## CsCl-type AlPd, [110]–[001] shear strain: +1.12%
AM05 results
remark: without LO-TO splitting
highest-frequency Γ mode without LO–TO splitting: 252 cm^-1

## Mg3STe2 [Cc, #9], at a pressure of 0.5 GPa
GGA-PBEsol results
remark: without LO-TO splitting
highest-frequency Γ mode without LO–TO splitting: 325 cm^-1

## CuI2Rb3 [Immm, #71], (001) in-plane biaxial strain of +1.5%
LDA results
remark: without LO-TO splitting
highest-frequency Γ mode without LO–TO splitting: 91 cm^-1

## GaO [Imm2, #44], [010] axis strained uniaxially by -1%
r²SCAN results
remark: without LO-TO splitting
highest-frequency Γ mode without LO–TO splitting: 644 cm^-1

## AgO4S [P-1, #2], ε_biax = +3% in the (010) plane, all other strains zero
r²SCAN results
remark: without LO-TO splitting
highest-frequency Γ mode without LO–TO splitting: 1106 cm^-1
expt.: unstrained AgO4S (beta, monoclinic CuSO4-related, P21/c): highest zone-centre phonon 1184 cm⁻¹ (powder, Raman spectroscopy)

## Hf2OSi [P6_3/mmc, #194], ε_biax = +1.5% in the (0001) plane, all other strains zero
HSE06 results
remark: without LO-TO splitting
highest-frequency Γ mode without LO–TO splitting: 438 cm^-1

## ordered Mg0.75Zn0.25O [C2/m, #12], at a pressure of 6 GPa
GGA-PBEsol results
remark: without LO-TO splitting
highest-frequency Γ mode without LO–TO splitting: 573 cm^-1

## AsPTe3 [Cm, #8]
rVV10 results
remark: without LO-TO splitting
highest-frequency Γ mode without LO–TO splitting: 258 cm^-1

## PdPt6Ti [P4/mmm, #123], (001) in-plane biaxial strain of +2%
r²SCAN results
remark: without LO-TO splitting
highest-frequency Γ mode without LO–TO splitting: 187 cm^-1

## BaSi2 [P4332], +0.5% uniaxial strain along [001]
SevenNet-l3i5 (machine-learned potential) results
remark: without LO-TO splitting
highest-frequency Γ mode without LO–TO splitting: 232 cm^-1
expt.: BaSi2 (orthorhombic, Pnma): highest zone-centre phonon 486 cm⁻¹ (film, Raman microscopy)

## Se7Si2Y2 [C2/m, #12]
GGA-PBEsol results
remark: without LO-TO splitting
highest-frequency Γ mode without LO–TO splitting: 422 cm^-1

## Al2As3Ga [P31m, #157]
PET-MAD-S 1.6 (machine-learned potential) results
remark: without LO-TO splitting
highest-frequency Γ mode without LO–TO splitting: 361 cm^-1

## MgLi2SiTe4 [I-42m], -2% uniaxial strain along [100]
GGA-PBEsol results
remark: without LO-TO splitting
highest-frequency Γ mode without LO–TO splitting: 383 cm^-1

## CdHgSSe [P6_3mc, #186]
HSE06 results
remark: without LO-TO splitting
highest-frequency Γ mode without LO–TO splitting: 281 cm^-1

## AlNb [Fd-3m, #227]
r²SCAN results
remark: without LO-TO splitting
highest-frequency Γ mode without LO–TO splitting: 312 cm^-1

## C4GeSi3Ta2 [I-4m2, #119]
HSE06 results
remark: without LO-TO splitting
highest-frequency Γ mode without LO–TO splitting: 758 cm^-1

## C3SiTiV [P3m1, #156]
GGA-PBEsol results
remark: without LO-TO splitting
highest-frequency Γ mode without LO–TO splitting: 781 cm^-1

## MgPd2Pt [P4/mmm, #123], (001) in-plane biaxial strain of -1%
vdW-DF-cx results
remark: without LO-TO splitting
highest-frequency Γ mode without LO–TO splitting: 293 cm^-1

## LiTaPtZn [F-43m]
PET-OMat-S (machine-learned potential) results
remark: without LO-TO splitting
highest-frequency Γ mode without LO–TO splitting: 406 cm^-1

## Sn2GeSi [Pmm2]
LDA results
remark: without LO-TO splitting
highest-frequency Γ mode without LO–TO splitting: 354 cm^-1

## Cd2MgTe4Zn [R3m, #160]
HSE06 results
remark: without LO-TO splitting
highest-frequency Γ mode without LO–TO splitting: 267 cm^-1

## InPtZr [P-62m, #189]
HSEsol results
remark: without LO-TO splitting
highest-frequency Γ mode without LO–TO splitting: 218 cm^-1

## I3Li2Tl [P-4m2, #115], at a pressure of 4 GPa
r2SCAN+D4 results
remark: without LO-TO splitting
highest-frequency Γ mode without LO–TO splitting: 430 cm^-1

## Rh3Sb [I4/mmm, #139]
PET-OMat-S (machine-learned potential) results
remark: without LO-TO splitting
highest-frequency Γ mode without LO–TO splitting: 211 cm^-1